DFT-r2SCAN gives tetragonal IrTi$_8$ (space group I4/mmm) (pressure: 12 GPa) a unit cell dimension a of 9.595 angstrom, a lattice parameter c of 2.978 angstrom, a crystallographic density D$_x$ of 6.966 g/cc and a mean distance to the closest neighbouring atom of 2.668 angstrom.
Experimentally, C16H6S6 (C2/c) has a = 33.689, b = 3.883, c = 11.105 Å (160 K, X-ray diffraction, on the paper's own axes). r2SCAN+D3(BJ) gives monoclinic C$_{16}$H$_6$S$_6$ (space group C2/c) (pressure: 1.5 GPa) a unit cell dimension a of 33.10 angstrom, a unit cell dimension b of 3.704 angstrom, a lattice parameter c of 10.77 angstrom, a crystallographic density D$_x$ of 2.003 g/cc, a mean distance to the closest neighbouring atom of 1.330 angstrom and a minimum first-shell distance around H of 1.077 angstrom.
DFT-PBEsol gives tetragonal In$_2$AgMnTe$_4$ (space group I-42m) (under biaxial strain of +1.5% in the (001) plane) a unit cell dimension a of 6.583 angstrom, a lattice parameter c of 12.24 angstrom, a crystallographic density D$_x$ of 5.654 g/cc, a mean distance to the closest neighbouring atom of 2.714 angstrom, a minimum first-shell distance around In of 2.877 angstrom and a largest In–ligand distance in the first coordination shell of 2.877 angstrom.
DFT-r2SCAN gives rhombohedral Pt$_4$B (space group R-3m) a unit cell dimension a of 5.561 angstrom, a lattice parameter c of 15.87 angstrom, a crystallographic density D$_x$ of 18.55 g/cc and a mean distance to the closest neighbouring atom of 2.270 angstrom.
DFT-HSE06 predicts that monoclinic Nb$_2$Mg$_3$O$_8$ (space group C2/m) has a unit cell dimension a of 10.45 angstrom, a unit cell dimension b of 6.077 angstrom, a lattice parameter c of 5.174 angstrom, a crystallographic density D$_x$ of 4.199 g/cc, a mean distance to the closest neighbouring atom of 1.900 angstrom and a conventional unit cell angle β of 111.5 degrees.
DFT-r2SCAN gives rhombohedral SnSi$_6$C$_2$Ge$_5$ (space group R3m) (pressure: 6 GPa) a unit cell dimension a of 3.688 angstrom, a lattice parameter c of 63.72 angstrom, a crystallographic density D$_x$ of 4.476 g/cc, a mean distance to the closest neighbouring atom of 2.166 angstrom, a minimum first-shell distance around Si of 1.866 angstrom and a largest Si–ligand distance in the first coordination shell of 2.341 angstrom.
DFT-r2SCAN gives AgInTeS (space group I212121) a unit cell dimension a of 6.082 angstrom, a unit cell dimension b of 6.323 angstrom, a lattice parameter c of 12.03 angstrom, a crystallographic density D$_x$ of 5.487 g/cc and a mean distance to the closest neighbouring atom of 2.600 angstrom.
DFT-HSE06 predicts that triclinic GaAlZn$_2$Ag$_2$Se$_6$ (space group P1) (uniaxially strained by -1.5% along [010]) has a unit cell dimension a of 7.112 angstrom, a unit cell dimension b of 6.993 angstrom, a lattice parameter c of 7.206 angstrom, a crystallographic density D$_x$ of 5.230 g/cc, a mean distance to the closest neighbouring atom of 2.436 angstrom and a minimum first-shell distance around Ag of 2.642 angstrom.
DFT-PBEsol predicts that monoclinic NiCo$_7$Ge$_4$ (space group C2/m) has a unit cell dimension a of 11.42 angstrom, a unit cell dimension b of 3.700 angstrom, a lattice parameter c of 7.401 angstrom, a crystallographic density D$_x$ of 9.482 g/cc, a mean distance to the closest neighbouring atom of 2.369 angstrom and a conventional unit cell angle β of 121.5 degrees.
In the lab, C7H9NO6S (P-1) shows a = 5.206, b = 7.577, c = 11.837 Å (single crystal, 293 K, single-crystal X-ray diffraction, on the paper's own axes). r2SCAN+D3(BJ) predicts that triclinic C$_7$H$_9$NO$_6$S (space group P-1) (pressure: 0.5 GPa) has a unit cell dimension a of 5.031 angstrom, a unit cell dimension b of 7.377 angstrom, a lattice parameter c of 11.76 angstrom, a crystallographic density D$_x$ of 1.802 g/cc, a mean distance to the closest neighbouring atom of 1.161 angstrom and a minimum first-shell distance around S of 1.447 angstrom.
DFT-HSE06 gives LiZnCdGaSe4 (space group I-4) a unit cell dimension a of 5.910 angstrom, a lattice parameter c of 11.30 angstrom, a crystallographic density D$_x$ of 4.798 g/cc, a mean distance to the closest neighbouring atom of 2.472 angstrom, a minimum first-shell distance around Li of 2.556 angstrom and a largest Li–ligand distance in the first coordination shell of 2.556 angstrom.
DFT-r2SCAN gives tetragonal NiCo (space group P4/nmm) a unit cell dimension a of 2.473 angstrom, a lattice parameter c of 6.947 angstrom, a crystallographic density D$_x$ of 9.195 g/cc, a mean distance to the closest neighbouring atom of 2.459 angstrom and a smallest separation between any nickel atom and another atom of 2.462 angstrom.
DFT-r2SCAN gives SnSi5C6 (space group R3) (-2% uniaxial strain along [0001]) a unit cell dimension a of 5.478 angstrom, a lattice parameter c of 15.22 angstrom, a crystallographic density D$_x$ of 4.171 g/cc, a mean distance to the closest neighbouring atom of 1.892 angstrom, a minimum first-shell distance around Si of 1.854 angstrom and a largest Si–ligand distance in the first coordination shell of 1.955 angstrom.
DFT-r2SCAN predicts that orthorhombic PdIrLa (space group Imma) (under biaxial strain of +3% in the (001) plane) has a unit cell dimension a of 5.601 angstrom, a unit cell dimension b of 5.637 angstrom, a lattice parameter c of 7.482 angstrom, a crystallographic density D$_x$ of 12.30 g/cc, a mean distance to the closest neighbouring atom of 2.852 angstrom and a minimum first-shell distance around La of 3.098 angstrom.
DFT-PBEsol predicts that tetragonal NiPd$_6$Fe (space group P4/mmm) has a unit cell dimension a of 3.814 angstrom, a lattice parameter c of 7.612 angstrom, a crystallographic density D$_x$ of 11.30 g/cc and a mean distance to the closest neighbouring atom of 2.693 angstrom.
DFT-HSE06 gives AgIn2F7 (space group R-3m) (-2.25% uniaxial strain along [0001]) a unit cell dimension a of 3.846 angstrom, a lattice parameter c of 31.41 angstrom, a crystallographic density D$_x$ of 5.823 g/cc, a mean distance to the closest neighbouring atom of 2.176 angstrom, a minimum first-shell distance around Ag of 2.502 angstrom and a largest Ag–ligand distance in the first coordination shell of 2.725 angstrom.
In experiments on Al2SiO5 (P-1), a = 7.126, b = 7.852, c = 5.572 Å (single crystal, single-crystal X-ray diffraction, on the paper's own axes). In experiments on unstrained Al2SiO5 (kyanite, P-1), the density is 3.59 g/cm³. DFT-r2SCAN predicts that kyanite (Al$_2$SiO$_5$) (space group P-1) (under biaxial strain of -1% in the (001) plane) has a unit cell dimension a of 5.512 angstrom, a unit cell dimension b of 7.051 angstrom, a lattice parameter c of 7.886 angstrom, a crystallographic density D$_x$ of 3.724 g/cc and a mean distance to the closest neighbouring atom of 1.716 angstrom.
DFT-r2SCAN predicts that monoclinic GeSiO$_4$ (space group Cm) (Cm-ordered, unlike-pair fraction 75%) has a unit cell dimension a of 9.797 angstrom, a unit cell dimension b of 10.40 angstrom, a lattice parameter c of 5.083 angstrom, a crystallographic density D$_x$ of 2.461 g/cc and a mean distance to the closest neighbouring atom of 1.644 angstrom.
As measured, RuAl2 (Fddd) has a = 4.716, b = 8.011, c = 8.788 Å (powder, X-ray Rietveld refinement, on the paper's own axes). As measured, unstrained RuAl2 (Fddd) has a density of 6.206 g/cm³ (X-ray). DFT-r2SCAN predicts that RuAl2 (space group Fddd) (-2% biaxial strain in the (001) plane) has a unit cell dimension a of 4.612 angstrom, a unit cell dimension b of 7.820 angstrom, a lattice parameter c of 8.870 angstrom, a crystallographic density D$_x$ of 6.438 g/cc, a mean distance to the closest neighbouring atom of 2.577 angstrom and a minimum first-shell distance around Ru of 2.577 angstrom.
DFT-r2SCAN predicts that hexagonal Cd$_3$Ru$_2$Y (space group P6/mmm) (pressure: 20 GPa) has a unit cell dimension a of 5.202 angstrom, a lattice parameter c of 4.475 angstrom, a crystallographic density D$_x$ of 9.947 g/cc, a mean distance to the closest neighbouring atom of 2.699 angstrom, a minimum first-shell distance around Y of 3.004 angstrom and a largest Y–ligand distance in the first coordination shell of 3.004 angstrom.
DFT-r2SCAN gives LaYAl2O6 (space group Imm2) (-1.6% uniaxial strain along [100]) a unit cell dimension a of 5.212 angstrom, a unit cell dimension b of 7.520 angstrom, a lattice parameter c of 5.328 angstrom, a crystallographic density D$_x$ of 6.008 g/cc, a mean distance to the closest neighbouring atom of 1.977 angstrom and a minimum first-shell distance around Al of 1.879 angstrom.
DFT-r2SCAN predicts that orthorhombic Hg$_3$Cd$_2$S$_3$Se$_2$ (space group Imm2) has a unit cell dimension a of 4.263 angstrom, a unit cell dimension b of 4.266 angstrom, a lattice parameter c of 29.95 angstrom, a crystallographic density D$_x$ of 6.590 g/cc and a mean distance to the closest neighbouring atom of 2.584 angstrom.
DFT-r2SCAN gives TiPt2Al (space group P4/mmm) (-3% biaxial strain in the (001) plane) a unit cell dimension a of 2.766 angstrom, a lattice parameter c of 7.529 angstrom, a crystallographic density D$_x$ of 13.41 g/cc, a mean distance to the closest neighbouring atom of 2.663 angstrom, a minimum first-shell distance around Al of 2.629 angstrom and a largest Al–ligand distance in the first coordination shell of 2.766 angstrom.
HSE06+D3 gives GaSCl (space group Amm2) (-0.75% biaxial strain in the (001) plane) a unit cell dimension a of 3.558 angstrom, a unit cell dimension b of 7.061 angstrom, a lattice parameter c of 6.614 angstrom, a crystallographic density D$_x$ of 2.743 g/cc, a mean distance to the closest neighbouring atom of 2.141 angstrom and a minimum first-shell distance around Cl of 2.122 angstrom.
DFT-r2SCAN predicts that trigonal NiGe$_4$ (space group P3$_1$21) (under biaxial strain of -1% in the (0001) plane) has a unit cell dimension a of 6.038 angstrom, a lattice parameter c of 7.817 angstrom, a crystallographic density D$_x$ of 7.047 g/cc, a mean distance to the closest neighbouring atom of 2.460 angstrom, a minimum first-shell distance around Ge of 2.433 angstrom and a largest Ge–ligand distance in the first coordination shell of 3.037 angstrom.
DFT-r2SCAN gives ZnHfO3 (space group R-3) a unit cell dimension a of 5.326 angstrom, a lattice parameter c of 14.02 angstrom, a crystallographic density D$_x$ of 8.440 g/cc and a mean distance to the closest neighbouring atom of 2.028 angstrom.
DFT-r2SCAN predicts that Cu4In4Se7S (space group Imm2) (-3.6% uniaxial strain along [010]) has a unit cell dimension a of 8.192 angstrom, a unit cell dimension b of 7.908 angstrom, a lattice parameter c of 11.76 angstrom, a crystallographic density D$_x$ of 5.658 g/cc, a mean distance to the closest neighbouring atom of 2.421 angstrom and a minimum first-shell distance around In of 2.531 angstrom.
DFT-r2SCAN gives rhombohedral ZnAg$_2$La$_4$Mg (space group R-3m) (uniaxially strained by -0.5% along [0001]) a unit cell dimension a of 5.446 angstrom, a lattice parameter c of 26.40 angstrom, a crystallographic density D$_x$ of 6.325 g/cc, a mean distance to the closest neighbouring atom of 3.201 angstrom, a minimum first-shell distance around Mg of 3.404 angstrom and a largest Mg–ligand distance in the first coordination shell of 3.674 angstrom.
HSE06+D3 gives bcc Ar (space group Im-3m) (remark: doubtful: two programs disagree under rVV10) a unit cell dimension a of 4.408 angstrom, a mean distance to the closest neighbouring atom of 3.817 angstrom, a minimum first-shell distance around Ar of 3.817 angstrom and a largest Ar–ligand distance in the first coordination shell of 3.817 angstrom.
DFT-HSE06 gives orthorhombic PbSrBaF$_6$ (space group Imm2) a unit cell dimension a of 4.242 angstrom, a unit cell dimension b of 5.993 angstrom, a lattice parameter c of 12.68 angstrom, a crystallographic density D$_x$ of 5.627 g/cc, a mean distance to the closest neighbouring atom of 2.545 angstrom and a minimum first-shell distance around Sr of 2.525 angstrom.
DFT-r2SCAN gives monoclinic Ba$_4$N$_4$ClF (space group C2) a unit cell dimension a of 14.93 angstrom, a unit cell dimension b of 4.268 angstrom, a lattice parameter c of 7.125 angstrom, a crystallographic density D$_x$ of 4.955 g/cc, a mean distance to the closest neighbouring atom of 2.130 angstrom and a conventional unit cell angle β of 103.1 degrees.
DFT-HSE06 gives cubic RhLiRb$_2$F$_6$ (space group Fm-3m) a unit cell dimension a of 8.280 angstrom, a crystallographic density D$_x$ of 4.620 g/cc and a mean distance to the closest neighbouring atom of 2.194 angstrom.